According to vdW-DF3-opt2, sulvanite (VCu3S4) has a unit-cell parameter a of 5.355 Å. When it is measured, a = 5.37 Å.
At the G0W0 from r2SCAN, plus r2SCAN's shift by spin-orbit coupling level, cadmium thiogallate (CdGa2S4) (using the r²SCAN-relaxed structure) shows a computed band gap E_g of 3.69 eV. In experiments on it, the band gap is 3.44 eV (single crystal, photoelectric measurements).
At the r2SCAN+D4 level, potassium tetraborate (K2B4O7) [P-1, no. 2] shows a volume of 11.8 Å3/atom. When K2B4O7 (P-1) is measured, the volume is 11.92 Å³/atom (diffraction).
At the r2SCAN+D4 level, wurtzite zinc sulfide shows a computed band gap E_g of 2.83 eV. Experiment gives ZnS (P63mc) a band gap of 3.91 eV (2H, 2 K, gap at Gamma).
According to GGA-PBEsol, yttrium manganite (YMnO3) [P6_3cm, no. 185] has a ΔE_f of -2.70 eV atom⁻¹.
At the RPBE level, germanium (Ge) (remark: the same as without the splitting, since it has no polar mode) shows a highest Γ phonon frequency (with NAC) of 267 cm⁻¹. Experimentally, it has a zone-centre LO phonon of 301 cm⁻¹ (diamond, 298 K).
According to PBE+D3, bcc potassium has an isotropic shear modulus of 1.51 GPa, an E (polycrystalline average) of 4.05 GPa, an orientation-averaged Poisson's ratio of 0.339, an elastic modulus C11 of 4.8 GPa, an elastic modulus C12 of 3.9 GPa and an elastic modulus C13 of 3.9 GPa. As measured, it has a shear modulus of 1.3 GPa (bcc), a Young's modulus of 3.4 GPa, a Poisson's ratio of 0.35 (bcc), a C11 of 3.7 GPa (300 K) and a C12 of 3.14 GPa (bcc, single crystal, 298 K).
At the rev-vdW-DF2 level, zinc-blende GaSb [F-43m] shows a volume of 29.5 Å3/atom.